Calculations on tetragonal AlAs2Ga2Sb [#119] with PET-MAD-S 1.6 (machine-learned potential) (remark: without LO-TO splitting) yield an ω_max(Γ) of 361 cm^-1. Calculations on SiGe [P-6m2] (+2% uniaxial strain along [11-20]) with GGA-PBEsol (remark: without LO-TO splitting) yield an ω_max(Γ) of 459 cm^-1. In the lab, Si0.5Ge0.5 (diamond-type random alloy, Fd-3m) shows a highest zone-centre phonon of 490 cm⁻¹ (film, 300 K, Raman scattering). Calculations on tetragonal AlMg2Sr [#123] (lattice parameters set to SrMg2Tl values) with PET-MAD-S 1.6 (machine-learned potential) (remark: doubtful: it relaxed to a cell whose proportions differ from the given one's by over 8%; without LO-TO splitting) yield an ω_max(Γ) of 221 cm^-1. Calculations on rhombohedral HgPbS2 [#166] with PET-MAD-S 1.6 (machine-learned potential) (remark: without LO-TO splitting) yield an ω_max(Γ) of 237 cm^-1. Calculations on hexagonal perovskite rubidium nickel trichloride (-1% (0001) biaxial strain) with GGA-PBEsol (remark: without LO-TO splitting) yield an ω_max(Γ) of 295 cm^-1. With GGA-PBE, we obtain for a freestanding sheet of aurous bromide (biaxially strained in plane by +2%) (remark: without LO-TO splitting) an ω_max(Γ) of 233 cm^-1. With GGA-PBEsol, we obtain for cubic strontium metaplumbate [#221] (remark: without LO-TO splitting) an ω_max(Γ) of 626 cm^-1. With GGA-PBE, we obtain for rock-salt HfN [Fm-3m] (+2.25% biaxial strain in the (001) plane, other dimensions held) (remark: without LO-TO splitting) an ω_max(Γ) of 476 cm^-1. Calculations on hexagonal caesium magnesium bromide [#194] (lattice parameters set to CsCdBr3 values) with GGA-PBEsol (remark: without LO-TO splitting) yield an ω_max(Γ) of 308 cm^-1. With PET-OMat-S (machine-learned potential), we obtain for rhombohedral magnesium metastannate [#161] (-2% strain applied along the [0001] axis) (remark: without LO-TO splitting) an ω_max(Γ) of 649 cm^-1. Calculations on antifluorite dirubidium selenide with PET-MAD-S 1.6 (machine-learned potential) (remark: without LO-TO splitting) yield an ω_max(Γ) of 100 cm^-1. Calculations on cubic lithium iodide with PBE+D3(BJ) (remark: without LO-TO splitting) yield an ω_max(Γ) of 168 cm^-1. As measured, LiI (Fm-3m) has a highest zone-centre phonon of 144 cm⁻¹ (film, far-infrared transmission).